DFT results

Q: What does r2SCAN+rVV10 give for a (010)-oriented surface of HfZrCoSi₂ (space group #12) (t_film = 7.7 Å)?
A: The surface energy is 2.9 J/m2.

Task: estimate the MS-PBEl result for an Au-for-Fe substitution in FeRh₆Pt (space group #123) (sublattice concentration 1/4) (remark: doubtful: it includes the strain energy of another functional's geometry).
Answer: substitution energy 0.9 eV

Q: What does evGW0@r2SCAN give for In₂TeSe (space group #186)?
A: The computed band gap is 1.2 eV.

Q: What does DFT-HSE06 give for Ge substituting for In in Sc3InS (space group R-3m) (1 in 7)?
A: The density of states within about 0.4 eV of the Fermi level is 0.590 states/eV per atom.

Task: estimate the DFT-r2SCAN result for a Cl-for-S substitution in Sc₂BiS (space group #166) (sublattice concentration 1/7).
Answer: substitution energy 1.3 eV

Experimentally, Al (Fm-3m) has a volume of 16.41 Å³/atom (diffraction).
Q: What does DFT (LDA) give for aluminum (Al) (space group #166)?
A: The volume is 16 Å³/atom.

Q: What does CHGNet 0.3.0+D3(BJ) (machine-learned potential) give for a (112̄0)-oriented surface of RbFeO₆I (space group #149) (t_film = 5.0 Å)?
A: The surface energy is 0.7 J/m2.

Task: estimate the MACE-MPA-0 (machine-learned potential) result for a Sm-for-La substitution in LaAg₄Zn (space group #216) (sublattice concentration 1/4).
Answer: substitution energy 0.1 eV

Q: What does r2SCAN-L give for a (101̄1)-oriented surface of V₄Cr (space group #166) (t_film = 13.8 Å)?
A: The work function is 3.7 eV.

Task: estimate the optB88-vdW result for Te substituting for Se (next to 1 Cd and 3 Hg) in Cd2HgSSe2 (space group P3m1) (1 in 8).
Answer: computed gap between filled and empty levels 0.000 eV

Task: estimate the r2SCAN+D3(BJ) result for a (010)-oriented surface of Ba₂Mg₂Ga (space group #15) (t_film = 11.1 Å).
Answer: computed band gap 0.0 eV

Q: What does DFT-HSE06 give for BaSr₂Cu₃As₃ (space group #155)?
A: The volume is 24 Å³/atom.